Calculated properties

Q: What does r²SCAN give for Ca2Rh5Sn4 (space group Fmmm)?
A: The atomic volume is 21 Å^3/atom.

Task: estimate the r²SCAN+U result for SnWF5 (space group C2/c).
Answer: atomic volume 15 Å^3/atom

Q: What does r²SCAN give for Hf6RhGa2 (space group P-62m)?
A: The atomic volume is 20 Å^3/atom.

Task: estimate the r²SCAN+U result for Cs2UI4Br2 (space group P-1).
Answer: atomic volume 45 Å^3/atom

Q: What does r²SCAN+U+rVV10 give for KCoIrCl6 (space group C2)?
A: The atomic volume is 25 Å^3/atom.

Q: What does r²SCAN give for K2HgAcF8 (space group P-1)?
A: The atomic volume is 17 Å^3/atom.

Task: estimate the r²SCAN+U result for Fe2InO4 (space group Cm).
Answer: atomic volume 12 Å^3/atom

Task: estimate the r²SCAN result for YCo12B6 (space group R-3m).
Answer: atomic volume 10 Å^3/atom

Q: What does r²SCAN give for Ca2Pt4Al3Ge (space group P-4m2)?
A: The atomic volume is 19 Å^3/atom.

Q: What does r²SCAN give for EuGdCuS3 (space group Cmcm)?
A: The atomic volume is 22 Å^3/atom.

Q: What does r²SCAN+rVV10 give for CdIBr2 (space group P-1)?
A: The atomic volume is 35 Å^3/atom.

Q: What does r²SCAN+rVV10 give for SrPd2Bi (space group R-3m)?
A: The atomic volume is 24 Å^3/atom.

Q: What does r²SCAN give for Sr3Pt8Bi (space group R3m)?
A: The atomic volume is 20 Å^3/atom.

Q: What does r²SCAN give for SrCa2WO6 (space group R3)?
A: The atomic volume is 14 Å^3/atom.

Q: What does r²SCAN give for CoCu14In (space group Amm2)?
A: The atomic volume is 12 Å^3/atom.

Task: estimate the r²SCAN+rVV10 result for CsK2Te6 (space group C2/m).
Answer: atomic volume 40 Å^3/atom

Q: What does r²SCAN+U give for Np6PuO12 (space group P-1)?
A: The atomic volume is 15 Å^3/atom.

Task: estimate the r²SCAN result for AgAuZnGa (space group F-43m).
Answer: atomic volume 16 Å^3/atom

Task: estimate the r²SCAN result for Hf2Zr3Co2 (space group C2/m).
Answer: atomic volume 19 Å^3/atom

When Cs4Mg3F10 (Cmce) is measured, the volume is 17.97 Å³/atom (293 K, diffraction).
Task: estimate the r²SCAN result for Cs4Mg3F10 (space group Cmce).
Answer: atomic volume 18 Å^3/atom

In experiments on C8H7NO2 (P21), the volume is 9.86 Å³/atom (110 K, diffraction).
Q: What does r²SCAN+rVV10 give for C8H7NO2 (space group P21)?
A: The atomic volume is 9 Å^3/atom.

Experiment gives Rb2ZnBr4 (Pna21) a volume of 35.64 Å³/atom (diffraction).
Task: estimate the r²SCAN+rVV10 result for Rb2ZnBr4 (space group P21/c).
Answer: atomic volume 34 Å^3/atom

Q: What does r²SCAN give for MgZr2Zn (space group P4mm)?
A: The atomic volume is 21 Å^3/atom.

Task: estimate the r²SCAN result for LaFe2Ga (space group Pmma).
Answer: atomic volume 19 Å^3/atom